DFT results

Within rev-vdW-DF2, TiSi2O6 (#5) is found to have a calculated smallest valence-to-conduction band gap at the same k-point of 4.304 eV.
Zn2SeTe (#156) was studied in PBEsol, where its longitudinal wave velocity of the polycrystalline aggregate equals 4.013 km s⁻¹, its transverse sound velocity vt of the polycrystalline aggregate equals 2.125 km s⁻¹ and its θD^el equals 241.3 K.
Within PET-OMAD-S (machine-learned potential), Zr2CuSe4 (#227) ((110) biaxial strain, ε = +0.5%) is found to have a V/N of 22.5 Å3/atom.
AlYSc2O6 (R32) was studied in BLYP, where its calculated smallest valence-to-conduction band gap at the same k-point equals 3.650 eV.
Within RPBE, CoPtSn4 (P4/mmm) is found to have a K0 of 93 GPa.
Within LDA, TiNbTe4 (#187) (at 4 GPa) is found to have a V/N of 24.1 Å3/atom.
tetragonal hafnium dioxide (at 10 GPa) was studied in HSE06@PBE, where its calculated smallest valence-to-conduction band gap at the same k-point equals 6.572 eV. In experiments on HfO2 (monoclinic, P21/c) at ambient pressure, the smallest direct gap is 5.61 eV (powder, 300 K, diffuse reflectance).
SnWO5 (#107) was studied in LDA (remark: doubtful), where its direction-averaged hole mass mh (harmonic mean) equals 1.483 m_e.
indium(III) phosphide (#186) (fixed InAs cell) was studied in PBEsol, where its elastic modulus C44 equals 25.79 GPa, its νH equals 0.193, its longitudinal wave velocity of the polycrystalline aggregate equals 4.306 km s⁻¹, its transverse sound velocity vt of the polycrystalline aggregate equals 2.656 km s⁻¹ and its θD^el equals 287.1 K. When InP (zincblende, F-43m) is measured, the Poisson's ratio is 0.37 (single crystal, 300 K, stress and strain within (111) plane, derived from measured elastic constants, ultrasound velocity). When unstrained InP (F-43m) is measured, the longitudinal speed of sound is 4.99 km/s and the Debye temperature is 422 K (300 K, calorimetric). When unstrained InP (zincblende, F-43m) is measured, the transverse speed of sound is 3.1 km/s (300 K).
Within PW91, an atomically thin sheet of BiInSeTe2 (remark: doubtful) is found to have an ionisation energy of 4.88 eV.
Within rSCAN, elpasolite cesium lithium yttrium chloride is found to have a calculated VBM–CBM gap of 5.47 eV. In experiments on it, the band gap is 7.5 eV (estimate from optical spectroscopy).
Within PBE, Cs2TlBiBr6 (#225) ((001) biaxial strain, ε = -2.4%) is found to have a CBM effective mass of 0.24 m_e.
Hf3TiO8 (#123) was studied in PBE (remark: doubtful), where its direction-averaged hole mass mh (harmonic mean) equals 0.650 m_e.
Within r2SCAN+D3(BJ)-ATM, δ-MoN (P63mc) (-3% uniaxial strain along [0001]) is found to have a V/N of 9.9 Å3/atom. Experimentally, unstrained MoN (P63mc) has a volume of 10.01 Å³/atom (diffraction).
NaZnCO3F (#187) (at 2 GPa) was studied in PBE, where its V/N equals 11.5 Å3/atom.
Within LDA, 4H-Si (P63/mmc) is found to have a V/N of 19.5 Å3/atom. Experimentally, Si (Fd-3m) has a volume of 20.02 Å³/atom (300 K, diffraction).
Sn2GeC (#115) was studied in PBEsol, where its K0 equals 79 GPa.
ZnN2H4Se (#4) was studied in PET-OMAD-S (machine-learned potential), where its K0 equals 28 GPa.
cesium aluminate (#227) was studied in PBE, where its ρ_calc equals 4.611 g/cm³, its average nearest-neighbor distance equals 2.183 angstrom, its lattice parameter a equals 8.207 angstrom and its ⟨dNN⟩ (Cs site, 20-fold coordination) equals 3.463 angstrom. When it is measured, a = 8.098 Å (diffraction).
FeAlO3 (R32) (at 4 GPa) was studied in PBEsol, where its ΔV/V equals -1.828 %.
Within HSE06@PBE, an atomically thin sheet of In6Te3SeS2 is found to have a calculated smallest valence-to-conduction band gap at the same k-point of 1.931 eV.
cupric sulfide (#216) was studied in r2SCAN (remark: doubtful: it includes the strain energy of another functional's geometry), where its formation energy equals -0.28 eV atom⁻¹. In the lab, CuS (hexagonal, P63/mmc) shows a formation enthalpy of -53 kJ/mol, or -0.275 eV/atom.
Within LAK, PbZnSSe (#156) is found to have a CBM effective mass of 0.49 m_e.
Within MACE-MPA-0 (machine-learned potential), Si7C4Ge3 (#44) is found to have an arithmetic mean of the Voigt and Reuss shear moduli of 49.24 GPa and an E_Hill of 130.2 GPa.
ZrHfN2 (#123) (fixed ZrTiN2 cell) was studied in PBEsol, where its K0 equals 385 GPa.
Ga2Al2SbAs3 (R3m) (+1.5% biaxial strain in the (11-20) plane) was studied in PBEsol, where its lattice strain perpendicular to the (11-20) planes equals -0.841 %.
Within r2SCAN+D3(BJ), HgBe3S2Se2 (Pmm2) (remark: doubtful: it includes the strain energy of another functional's geometry) is found to have a formation energy of -0.81 eV atom⁻¹.
Within PBE, MgNi2O4 (#70) (remark: not the ground state) is found to have a ρ_calc of 4.778 g/cm³, an average nearest-neighbor distance of 1.926 angstrom, a lattice parameter a of 8.018 angstrom, a cell parameter along the b axis of 8.073 angstrom, a c-axis length of 8.836 angstrom and a ⟨dNN⟩ (Ni site, 4-fold coordination) of 1.917 angstrom.
Within LDA, Nb2S3Se (P3m1) (remark: doubtful: it includes the strain energy of another functional's geometry) is found to have a formation energy of -1.16 eV atom⁻¹.
Si2C3 (#160) (at 6 GPa) was studied in rSCAN, where its average DOS within approximately ±0.2 eV of the Fermi level equals 0.120 states/eV per atom.
Within HSE06, In7PAs6 (#146) ((11-20) biaxial strain, ε = -1.5%) is found to have a calculated smallest valence-to-conduction band gap at the same k-point of 0.625 eV.
Pb2TiSnO6 (#38) was studied in PBEsol, where its formation energy equals -1.91 eV atom⁻¹.